Simulation summary

We ran HSEsol on calcium gallate (CaGa2O4) (Pna2_1, No. 33) and found that its high-frequency dielectric constant is 3.15.
We ran HSE06 on spinel silver molybdate (remark: of the electrons alone, at long wavelengths) and found that its refractive index is 2.02 and its double refraction is 0.000.
Measurements on Sb2O5 (C2/c) find a = 12.65, b = 4.78, c = 5.42 Å (powder, X-ray diffraction, on the paper's own axes). We ran r2SCAN+rVV10 on antimony pentoxide (Sb2O5) (C2/c, No. 15) and found that its cell parameter a is 12.657 Å, its lattice constant b is 4.787 Å, its lattice constant c is 5.431 Å and its interaxial angle β is 103.87 °.
In experiments on Na3AlF6 (P21/c), the volume is 11.75 Å³/atom (diffraction). We ran B3LYP on cryolite (sodium hexafluoroaluminate) and found that its atomic volume is 11.9 Å³/atom.
Experiment gives Mn3Al2Si3O12 (Ia-3d) a formation enthalpy of -5695 kJ/mol (polycrystal). We ran r2SCAN on Mn3Al2Si3O12 (Ia-3d) and found that its heat of formation is -2.80 eV per atom.
When terbium phosphate (TbPO4) (I4_1/amd, No. 141) is calculated with LDA, the bulk elastic modulus is 168 GPa.
When Nb2Mn4O9 (P-3c1, No. 165) is calculated with LDA, the heat of formation is -2.12 eV per atom.
When In3CuK2Se6 (C2/c, No. 15) (cell and ions relaxed in r2SCAN+rVV10) is calculated with LC-ωPBE, the calculated E_gap is 6.44 eV.
Measurements on FeTe2 (Pnnm) find a = 5.29, b = 6.27, c = 3.86 Å (on the paper's own axes). We ran RPBE on orthorhombic iron ditelluride and found that its cell parameter a is 5.301 Å, its lattice constant b is 6.307 Å and its lattice constant c is 3.928 Å.
We ran r2SCAN+rVV10, corrected for spin-orbit coupling on ReCl3 (R-3m) and found that its calculated minimum vertical gap between the valence and conduction bands is 0.98 eV.
Experimentally, CuB2O4 (I-42d) has a volume of 8.82 Å³/atom (diffraction). When CuB2O4 (I-42d) is calculated with B3LYP, the atomic volume is 9.0 Å³/atom.
As measured, ZrN (Fm-3m) has a volume of 11.99 Å³/atom (diffraction). We ran PBE0 on rock-salt ZrN (Fm-3m) and found that its atomic volume is 11.9 Å³/atom.